Computed values

monoclinic MgP2O6 (magnesium metaphosphate) [C2, No. 5] by DFT (r2SCAN) (remark: with a line 85% as strong at 918 cm⁻¹) → position of the strongest infrared absorption line 1271 cm^-1
NaHCl2 [R-3m] by r2SCAN+rVV10 → net magnetic moment μ 0.00 μB per atom
Na2Zn5Sc2S9 [P3m1], temperature: 300 by Boltzmann equation in r2SCAN → mean κ_lat at T = 300 K obtained by solving the phonon Boltzmann equation with r2SCAN force constants 5.54 W/m·K
tetragonal NaBiS2 (sodium bismuth sulfide) [P4/nmm, No. 129] by r2SCAN+rVV10 → m_e* 0.19 m_0
LiSrSb [P-6m2] by r2SCAN+rVV10 → formation energy from the elements -1.03 eV/atom
SrS4O13 [C2/c] by r2SCAN+rVV10 → calculated density 2.74 g/cm³, E_hull (compound itself excluded from the hull) 27 meV atom⁻¹, E_coh 4.47 eV/atom
monoclinic InAlTe3 [Cc, No. 9] by DFT (r2SCAN) → atomic volume 35.1 Å3/atom
triclinic Hf3Se2S7 [P-1, No. 2] by derived from a calculation of effective masses (r2SCAN on HSE06+D3's structure, without spin-orbit coupling) → lightest in-plane electron effective mass (r2SCAN) 0.07 m_0, in-plane electron effective mass anisotropy m*_max/m*_min (r2SCAN) 676.4
Lu2ZnS4 [Fd-3m] by a calculation of effective masses (r2SCAN on HSE06's structure, without spin-orbit coupling) → m_h* along the lightest direction 0.89 m_0, largest principal effective mass of holes 0.89 m_0, energy separation between the highest and second-highest valence bands at the VBM k-point 0.00 eV, closest approach in energy of the next band to the lowest conduction band in the vicinity of the CBM 1.41 eV, minimum VB1–VB2 splitting over states near the VBM 0.00 eV, r2SCAN mean effective mass m* of the heavier carrier type 0.89 m_0
monoclinic KGeI3 (potassium germanium iodide) [Cc, No. 9] by r2SCAN+rVV10 → maximum longitudinal piezoelectric constant e_33 1.46 C/m2, highest longitudinal piezoelectric charge constant 129.9 pC/N, g_33,max 375.7 mV m/N, largest shear piezoelectric strain constant 140.2 pC/N, hydrostatic piezoelectric coefficient d_h 81.3 pC/N, largest squared coupling factor of the longitudinal thickness mode 44.9 %
CeTi2O6 [P-31m] by r2SCAN, of the electrons alone, at long wavelengths → index of refraction 2.545, optical birefringence 0.094
monoclinic CoAlV2O8 [Cm, No. 8] by DFT (r2SCAN) (remark: without LO-TO splitting) → top zone-centre optical mode 1001 cm^-1
tetragonal KNa2BN2 [I4/mmm, No. 139] by DFT (r2SCAN) → computed band gap E_g 2.46 eV
orthorhombic NbMoOsPt [Pmm2, No. 25] by DFT-LDA → computed band gap E_g 0.00 eV
SrCa2Cl6 [P-31m] by HSE06, on the structure from r2SCAN+rVV10 → electronic contribution to the relative permittivity at the HSE06 level 2.59
rhombohedral Y5S4 [R-3m, No. 166] by PBEsol, quasi-harmonic to first order → PBEsol mean coefficient of linear thermal expansion (CLTE) between 300 and 1000 K 12.3 10⁻⁶/K, direction-averaged linear CTE at 300 K from PBEsol 11.5 10⁻⁶/K, average Grüneisen parameter at 300 K (PBEsol) 1.65
monoclinic Na2ZnBr4 [Pc, No. 7] by r2SCAN+rVV10 → atomic volume 29.8 Å3/atom; vs experiment: Na2ZnBr4 (Pnma): volume = 29.81 Å³/atom (diffraction)
triclinic NbS2ICl [P-1, No. 2] by r2SCAN+rVV10 → lowest Γ-point optical vibrational wavenumber 66 cm^-1, highest Γ-point phonon frequency including LO–TO splitting 591 cm^-1
monoclinic LiNi2CrO4 [P2/m, No. 10] by r2SCAN+U → calculated density 5.64 g/cm³, E_hull (compound itself excluded from the hull) 66 meV atom⁻¹
cubic FeRh2Zn [Fm-3m, No. 225] by phonons alone in PBEsol, with the spins held in order, at 300 K → resistivity due to electron-phonon scattering at 300 K 7.79 uOhm cm, phonon-limited electron MFP at 300 K 21.3 nm
Na3Ba3Bi2Sb [P-62m] by r2SCAN+rVV10 → conduction-band density of states effective mass 0.39 m_0, smallest principal value of the conduction-band effective mass tensor 0.19 m_0, electron effective mass in the heaviest direction 0.70 m_0, energy of the next band above the CBM at the same k-point, relative to the CBM 0.13 eV, hole density-of-states effective mass 0.43 m_0, m_h* along the lightest direction 0.13 m_0
In2Se3 [C2/m], temperature: 300 by DFT (r2SCAN) → largest eigenvalue of κ_lat (r2SCAN, phonon BTE, T = 300 K) 1.93 W/m·K, 300 K lattice thermal conductivity (LTC) in the lowest-κ direction from r2SCAN Boltzmann transport calculations 0.42 W/m·K, max/min LTC anisotropy at 300 K (DFT-r2SCAN + BTE) 4.58, average LTC at 300 K excluding isotope scattering, from r2SCAN Boltzmann transport calculations 1.02 W/m·K, average phonon linewidth-to-frequency ratio at 300 K from the Boltzmann transport equation with r2SCAN 4.8 %, off-diagonal fraction κ_OD/κ_L at 300 K (BTE, r2SCAN) 16 %
ScPdSn [F-43m] by DFT (PBEsol) → net magnetic moment μ 0.00 μB per atom
hexagonal GeSiAs2 [P6_3/mmc, No. 194] by r2SCAN+rVV10 → m_e* 0.28 m_0
monoclinic Na3Ga3S4 [C2/m, No. 12] by DFT (r2SCAN) → high-frequency dielectric constant ε_∞ (r2SCAN) 5.65
cubic bismuth trifluoride by r2SCAN+rVV10 → atomic volume 11.5 Å3/atom; vs experiment: volume = 12.09 Å³/atom (295 K, diffraction)
monoclinic TlCrSn2Se6 [C2/m, No. 12] by r2SCAN+rVV10 → calculated density 5.62 g/cm³, E_hull (compound itself excluded from the hull) 20 meV atom⁻¹, E_coh 3.47 eV/atom, density of states at the Fermi level 0.03 per eV per atom
trigonal Na2Ca2NCl3 [P-3m1, No. 164] by DFT (r2SCAN) → formation energy from the elements -1.94 eV/atom
trigonal Li5S2Cl [P3m1, No. 156] by time-dependent LDA → position of the main maximum of −Im(1/ε) in TD-DFT 17.0 eV
tetragonal CsAuCl3 [P4/mbm, No. 127] by r2SCAN+rVV10 → net magnetic moment μ 0.00 μB per atom
trigonal PbGe2Br3Cl3 [P31m, No. 157] by r2SCAN+rVV10 (remark: without LO-TO splitting) → top zone-centre optical mode 206 cm^-1
cubic K2LiAlF6 by DFT (r2SCAN) → electronic dielectric constant 2.03, lowest Γ-point optical vibrational wavenumber 125 cm^-1, highest Γ-point phonon frequency including LO–TO splitting 653 cm^-1